Simulation summary

Compound & Symmetry & System & Theory & Result & measured \\
\hline
Fe$_{4}$Pt$_{3}$Ni$_{7}$ & P4/mmm & - & AM05 & electronic density of states near the Fermi level (within about 0.4 eV) 1.150 states/eV per atom; spin polarization near the Fermi level -42.24 %; largest local spin magnetic moment μ$_{spin}$ 2.662 μB & - \\
HfTi$_{2}$Se & Cmcm & - & r²SCAN & a 3.524 Å; unit-cell parameter b 9.823 Å; lattice constant c 8.034 Å; density 8.434 g/cc; mean distance to the closest neighbouring atom 2.635 Å; shortest interatomic distance 2.593 Å & - \\
ScSbSeTe$_{2}$ & C2/m & - & r2SCAN+D3(BJ) & m$_{e}$* 0.55 m_0 & - \\
(001)-oriented Ag$_{2}$GeS$_{3}$ surface & P2$_{1}$/c & 11.7 Å film & HSE06 & calculated smallest direct gap 2.821 eV & bulk Ag2GeS3 (Cmc21): smallest direct gap 2.13 eV (powder, UV-vis diffuse reflectance) \\
SrPdSn$_{3}$ & I4mm & neutral palladium-site vacancy, 25-atom cell, from the pure elements & PET-OMAD-S (machine-learned potential) & defect formation energy 1.46 eV & - \\
(10$\bar{1}$1)-oriented BaCaBiBr surface & R$\bar{3}$m & 4.5 Å film & HSE06 & calculated energy band gap 2.04 eV & - \\
Sn$_{2}$NiF$_{6}$ & P$\bar{3}$ & - & TASK & largest local spin magnetic moment μ$_{spin}$ 1.776 μB & - \\
Ga2Al2BAs5 & R3m & - & r²SCAN & m$_{e}$* 0.10 m_0 & - \\